adsorbed SiFCH3 on W(110) / RPBE//rev-vdW-DF2 (remark: the same calculation in rev-vdW-DF2 missed its lab check) / formation energy relative to CH4(g), SiH4(g), HF(g) and H2(g) -1.49 eV
amorphous oxide of Ga and Zn in the atomic ratio 1:2, Zn atom (bonded to 5 O at 1.90 to 2.40 Å), no defects, quench #1 / r2SCAN with semicore states (remark: such values missed their lab check; a learned potential made the glass) / zinc-67 quadrupolar coupling C_Q -23.0 MHz
pristine NiSi(010) in the Pnma setting with b as the smallest lattice parameter, Cl atom (in Cl2Sn; bonded to Sn, and to Ni of the surface) of reacted SnCl4 (split into Cl2Sn (on Ni and Si) and 2 × Cl (on Si)), adsorbed at a surface density of 0.89 × 10¹⁴ per cm² / r2SCAN+rVV10 (remark: the thin slab distorts; the surface is metastable, as it has a lower form; other products may be lower) / bond distance R(Cl–Sn) 2.60 Å / chlorine–nickel bond distance to the surface 2.29 Å / height relative to the topmost heavy atom of the surface before adsorption 2.5 Å
diamond (100) surface, initially bare with (2×1) symmetric dimers, with 23.7 × 10¹⁴ F atoms/cm² adsorbed, removal of one surface atom as CF2(g), surface unit cell of 1.01 nm² / HSE06//r2SCAN+rVV10 (remark: not checked against measurements; a rebuilt layer, which a real surface needn't reach; an upper bound; r2SCAN+rVV10's magnetism here may be an artefact) / ΔE_rem (minimum over sites found, any ligands supplied by the surface) 2.51 eV
InGaZnO4 with an amorphous structure, Zn atom (bonded to 5 O; 3.22 Å from the defect) at interstitial H (charge -1; as H on metal; nearest metals In at 2.1 Å, In at 2.1 Å, Zn at 2.7 Å, Ga at 2.7 Å and In at 2.7 Å) / HSE06 on r2SCAN geometries (remark: such values missed their lab check; a learned potential made the glass; usually not the lowest form at this charge) / zinc-67 quadrupolar coupling C_Q 17.1 MHz
gas-phase ion-pair formation e⁻ + NiCpH → NiCp⁺ + H⁻ + e⁻ / PBE0-D3(BJ)//ωB97X-D3(BJ) (remark: not checked against measurements) / thermodynamic threshold (T = 0 K) 8.99 eV
gas-phase reaction V(NtBu)(OiPr)3 → V(NtBu)H(OiPr)2 + Me2CO / ωB97M(2)//PBE0-D3(BJ) (remark: not checked against measurements) / ΔH_rxn at 298 K 177.1 kJ mol⁻¹
loss of one O atom from adsorbed O3 to the Ir(111) surface, leaving O2* and O* / harmonic transition-state theory on rev-vdW-DF2 (remark: this method missed its lab check on barriers; it probably has a faster way to split; no saddle, as the path falls straight to the products) / log₁₀ of the forward rate constant k_f (s⁻¹) at 200 °C 12.6 / log₁₀ of the forward rate constant k_f (s⁻¹) at 300 °C 12.5 / log₁₀ of the forward rate constant k_f (s⁻¹) at 400 °C 12.5 / log10 of the site-normalized backward rate constant in s⁻¹ at unit coverages, 300 °C -5.8 / log10 of the fraction of gas-phase collisions with the surface that lead to reaction at 300 °C 0.0
dissociative electron capture by VCl3(NCO) in the gas phase giving VCl3 + NCO⁻ / PBE0-D3(BJ)//ωB97X-D3(BJ) (remark: not checked against measurements) / thermodynamic threshold (T = 0 K) -0.20 eV
OsSi (Pm-3m), osmium self-interstitial / r2SCAN meta-GGA (remark: this method missed its lab check on diffusion in compounds; a lower path may exist; uses lower magnetic states in which it wasn't relaxed) / E_mig 0.80 eV / sum of defect formation energy and migration barrier, stoichiometric crystal at 300 °C 9.75 eV
C2H6 adsorbed on Si(100)-(2×1), with one F on each dimer atom, coverage 0.85 per nm², intact / ωB97M-V//r2SCAN+rVV10 (remark: not checked against measurements) / adsorption energy E_ads (negative = exothermic) -0.20 eV
one Ru atom on free-standing monolayer h-BN with a single B vacancy, at 6% biaxial tension / RPBE on r2SCAN+rVV10 geometries (remark: the same calculation in r2SCAN+rVV10 missed its lab check) / maximum binding energy over all sites, relative to the free atom (positive = bound) 8.33 eV / energy at the penetration transition state, referenced to the free atom -7.54 eV / energy at the most stable site relative to an adatom on the pristine sheet -7.40 eV / energy at the top of the pass-through path measured from the adatom state on the pristine monolayer -6.61 eV
α-cristobalite SiO2(101) with 4.9 single silanols per nm², Hf atom (in C6H19HfInN3O2; bonded to O and 3 N) of the adsorbed product of the step In-O-H* + Hf(NMe2)4 → In-O-Hf(NMe2)3* + HNMe2 (earlier: InMe3 binds at O-H and loses Me as CH4, then H2O replaces the grafted group's Me with OH, releasing CH4 (twice)), coverage 0.61 per nm² / PBEsol ΔSCF on r2SCAN+rVV10 geometries (remark: not checked against measurements; the product may have lower forms; less sure for a transition metal in a compound) / Hf 4f7/2 binding energy shift relative to Hf bonded to 4 N in gas-phase Hf(NMe2)4 1.23 eV
SiClI3 adsorbed on Si-terminated NbSi2(10-12) / r2SCAN+rVV10//rev-vdW-DF2 (remark: the same calculation in rev-vdW-DF2 missed its lab check) / E_ads (negative if bound) -0.80 eV / formation energy relative to HCl(g), SiH4(g), HI(g) and H2(g) -3.66 eV
Mo3P (I-42m) / rev-vdW-DF2 / V/N 15 Å³/atom [experiment: volume = 14.46 Å³/atom (173 K, diffraction)]
lutetium-doped wurtzite GaN (8.33% of cation sites), σ = 0, single SQS configuration, Ga44Lu4N48 / r2SCAN+rVV10 / mean Z*_⊥(Ga), perpendicular to c 2.65 e / mean BEC of Ga along c 2.78 e / mean Z*_⊥(Lu), perpendicular to c 2.81 e / mean BEC of Lu along c 3.15 e / mean Z*_⊥(N), perpendicular to c -2.67 e / mean BEC of N along c -2.81 e